First-principles data

- GeSi5C5Sn (No. 146), -1% biaxial strain in the (0001) plane: MS2 calculated smallest valence-to-conduction band gap at the same k-point 2.430 eV
- MoNbAl4 (P2): GGA-PBE mass density 5.066 g/cm³, mean nearest-neighbour (NN) spacing 2.658 Å, a-axis length 4.941 Å, b lattice parameter 6.921 Å, unit-cell parameter c 8.535 Å, lattice angle β of the conventional cell 90.02 °
- WMoTe4 (Pmmn): rVV10 (remark: doubtful: the k-points may have missed a band edge, or a crossing of bands) calculated band gap 0.76 eV
- zinc silicate (Zn2SiO4) (No. 139): DFT-LDA volume per atom 9.0 Å³/atom [experimental value: Zn2SiO4 (R-3): volume 12.52 Å³/atom (diffraction)]
- ordered ZnS0.2Se0.8 (No. 119): HSE06 hybrid DFT calculated band gap 2.64 eV [experimental value: ZnS0.2Se0.8 (P63mc): band gap 2.84 eV (nanostructure, UV-vis absorption edge)]
- beta-gallium(III) nitride, +3% biaxial strain in the (001) plane, other dimensions held: GGA-PBEsol (remark: doubtful) relative permittivity ε_r (electronic contribution, averaged over directions) 6.443 [experimental value: unstrained GaN (zinc blende, F-43m): electronic permittivity 5.35 (single crystal, 300 K)]
- TiSnPb2O6 (No. 225): PBEsol+U average electron effective mass 0.28 m0
- FeHgBa2S4 (No. 123), +0.5% biaxial strain in the (110) plane: GGA-PBEsol a-axis length 4.546 Å, unit-cell parameter c 10.64 Å, mass density 4.979 g/cm³, mean nearest-neighbour (NN) spacing 2.517 Å, minimum first-shell coordination distance d_min of S 2.273 Å, first-shell S bond distance (max.) 2.364 Å
- Al3NiRu2 (No. 47), +2.25% uniaxial strain along [100]: PET-MAD-S 1.6 (machine-learned potential) total energy per atom referenced to zero strain 4.468 meV per atom, σ_uniaxial (tensile > 0) 4.942 GPa
- CdB2ZrO6 (No. 148): HSE06@PBE calculated smallest valence-to-conduction band gap at the same k-point 6.076 eV
- RuRe (No. 166): SevenNet-l3i5 (machine-learned potential) formation energy 0.00 eV/atom
- GeSi2O6 (No. 21), on the lattice of SnSi2O6: GLLB-SC average electron effective mass 0.58 m0